DFT results

Mn2P2S3Se3 (R3), +3% biaxial strain in the (0001) plane | r²SCAN+rVV10 | magnetic moment 0.00 μB per atom
BiSb3Te6 (R3m), +1.5% biaxial strain in the (0001) plane | PET-OMat-S+D3(BJ) (machine-learned potential) | elastic strain energy 1.727 meV atom⁻¹ | average in-plane stress (tensile positive) 0.570 GPa
orthorhombic ZnGeN2 (No. 33) | GGA-PBE | average volume per atom 11.8 Å3/atom; vs experiment: volume 11.40 Å³/atom (diffraction)
WMo3Te8 (Imm2), at 4.5 GPa | HSEsol | computed band-gap energy 0.90 eV